r2SCAN+U gives Rb2CrF4 (rubidium chromium fluoride) [I4/mmm, No. 139] (remark: the magnetic order is undecided) a net magnetization of 0.57 μB per atom.
DFT (r2SCAN) predicts that Rb3Gd2O5 [P2/m] has a density of 4.90 g/cm3, a formation energy ΔEcp relative to the most competing phases of 71 meV per atom and an E_coh of 4.89 eV/atom.
hybrid DFT (HSE06) gives NaAgPb2F6 (sodium silver lead fluoride) [R3, No. 146] a calculated minimum direct band gap of 4.91 eV.
r2SCAN+rVV10 predicts that KYBe4N4 (potassium yttrium beryllium nitride) [I4/mcm, No. 140] has a net magnetization of 0.00 μB per atom.
DFT-PBE predicts that tetragonal perovskite AgCsF3 has a V/N of 19.0 Å^3/atom. As measured, it has a volume of 17.94 Å³/atom (diffraction).
hybrid DFT (HSE06) gives Ba6V2O11 (barium vanadium oxide) [Pm, No. 6] a calculated minimum direct band gap of 3.35 eV.
PBEsol+DMFT at 600 K, paramagnetic gives Fe3O4 [Imma] (double counting: following, kelvin: 600) a calculated energy gap of the paramagnetic state from dynamical mean-field theory of 3.5 eV and a largest long-time local moment (z component, paramagnetic DMFT) of 4.8 μ_B.
r2SCAN+rVV10 gives Cs2NiSnCl6 (cesium nickel tin chloride) [P-6m2, No. 187] a maximum local magnetic moment of 1.56 μ_B, a spontaneous magnetization of 0.00 T and an energy change from FM to the most stable non-FM ordering of -9 meV per magnetic atom.
r2SCAN+U predicts that MnLaSbO6 [P312, No. 149] has a current spin polarization P (maximized over direction) of 0.0 %, a max. AM spin splitting of 0.00 eV and a mean altermagnetic band splitting of 0.000 eV.
r2SCAN+rVV10 predicts that NaIn4Br5 (sodium indium bromide) [Amm2, No. 38] has a density of 4.91 g/cm3, a formation energy ΔEcp relative to the most competing phases of 61 meV per atom and an E_coh of 2.80 eV/atom.
hybrid DFT (HSE06) predicts that tin(II) bromide [Fm-3m, No. 225] has a calculated electronic band gap of 2.86 eV. Experimentally, SnBr2 (Pnma) has a band gap of 3.4 eV.
DFT (r2SCAN) predicts that NaHfI5 (sodium hafnium iodide) [P-1, No. 2] has a density of 4.71 g/cm3, a formation energy ΔEcp relative to the most competing phases of 8 meV per atom and an E_coh of 3.13 eV/atom.
r2SCAN+rVV10 predicts that Cs2La2CoS5 (cesium lanthanum cobalt sulfide) [P3m1, No. 156] has a formation energy of -1.77 eV/atom.
DFT (r2SCAN) predicts that MgReH9 (magnesium rhenium hydride) [P-6, No. 174] has a density of 3.01 g/cm3, a formation energy ΔEcp relative to the most competing phases of -24 meV per atom and an E_coh of 2.88 eV/atom.
DFT (r2SCAN) gives BaPd4Ag [Cmmm] a rigidity modulus of 39 GPa and a Young's modulus of 103 GPa.
HSE06+D3 gives Sr2NbMoO6 (strontium niobium molybdenum oxide) [I4/m, No. 87] a V/N of 12.6 Å^3/atom.
DFT (r2SCAN) predicts that CHA-type silica has a calculated minimum direct band gap of 6.57 eV. As measured, SiO2 (P42/mnm) has an optical gap of 8.75 eV (single crystal, 290 K, optical absorption threshold).
DFT (r2SCAN) gives Ni2ZnSi (nickel zinc silicide) [P2_1, No. 4] a V/N of 11.4 Å^3/atom.
hybrid DFT (HSE06) predicts that Na2H3F5 [C2/m, No. 12] has a calculated minimum direct band gap of 9.21 eV, a density of 2.10 g/cm3 and a formation energy ΔEcp relative to the most competing phases of 18 meV per atom.
DFT (r2SCAN) predicts that cubic RbCdCl3 [Pm-3m] has a density of 3.57 g/cm3, a formation energy ΔEcp relative to the most competing phases of 18 meV per atom and an E_coh of 2.89 eV/atom.
r2SCAN+rVV10 gives PdNb2S5 (palladium niobium sulfide) [C2/m, No. 12] a calculated electronic band gap of 0.00 eV. When PdNb2S5 (C2/m) is measured, the band gap is 0 eV (a metal, no gap).
DFT-PBE predicts that the La-Ni-Sn compound LaNi2Sn2 [P2_1/m, No. 11] has a V/N of 20.7 Å^3/atom.
DFT (r2SCAN) gives Cs6SrS4 (cesium strontium sulfide) [P6_3mc, No. 186] a V/N of 41.8 Å^3/atom.
a study of an altermagnet's splitting in HSE06 (with r2SCAN+U+rVV10's k-mesh correction) predicts that nickel hydroxide [Cm, No. 8] (remark: from a coarse k-mesh) has a HSE06 mean altermagnetic band splitting of 0.051 eV.